First-principles data

compound, symmetry, theory, result, experiment
Zr2RhZn, P4/mmm, r2SCAN meta-GGA, energy of formation -0.55 eV/atom, -
Ir1 Se2 Te1 Y4, P2/m, r2SCAN+rVV10, shear modulus 37.8 GPa; Young's modulus 95.8 GPa; Poisson ratio 0.27; density 6.76 g/cm³; hydrostatic bulk modulus 68.8 GPa; universal anisotropy index 0.73, -
K4 O19 S4 V2, P1̄, r2SCAN meta-GGA, mean Bader basin volume (K) 20.6 Å³; mean Bader basin volume (V) 6.8 Å³; mean Bader basin volume (S) 3.7 Å³; mean Bader basin volume (O) 17.0 Å³, -
Cu1 F1 I1 K1, P3m1, r2SCAN+rVV10, energy of formation -1.53 eV/atom, -
rhombohedral BaTiO3, R3m, r2SCAN meta-GGA, bulk modulus 115 GPa, "bulk modulus 124 GPa (rhombohedral perovskite, 175 K, high-pressure neutron powder diffraction)"
AlH5C6OCl2, P-1, r2SCAN+rVV10, elastic constant (C24) -2.2 GPa; elastic constant (C25) -0.1 GPa; elastic constant (C26) -2.6 GPa; elastic constant (C34) 5.9 GPa; elastic constant (C35) 0.4 GPa; elastic constant (C36) -0.3 GPa, -
Sr6Bi2AsN, P21/c, r2SCAN+rVV10, field gradient Vzz (Bi) 11.1 ×10²¹ V/m²; field gradient's asymmetry (Bi) 0.91; quadrupole coupling size (Bi) 114 MHz; highest NQR line (Bi) 17.6 MHz; field gradient Vzz (As) 1.82 ×10²¹ V/m²; field gradient's asymmetry (As) 0.91, -
F9 K3 Li2 Pt1, P3̄m1, r2SCAN meta-GGA, distance to the next valence band 0.00 eV, -
half-Heusler LiAuSb, -, r2SCAN meta-GGA, permittivity at 633 nm (ε1) -5.2; permittivity at 633 nm (ε2) 2.1, -
LiCuF5, C2/c, HSE06 hybrid DFT, calculated band gap 2.27 eV, -
In3 Sc1 Y12, P4/mmm, r2SCAN meta-GGA, resistivity times mean free path along worst axis 61.0 ×10⁻¹⁶ Ω m²; spin polarisation of current 29 %, -
As2 Au1 Pd7, I4/mmm, r2SCAN meta-GGA, interband ε2 (0.5 eV) 90; interband ε2 (0.75 eV) 40; interband ε2 (1 eV) 31; interband ε2 (1.25 eV) 23; interband ε2 (1.5 eV) 17; interband ε2 (2 eV) 14, -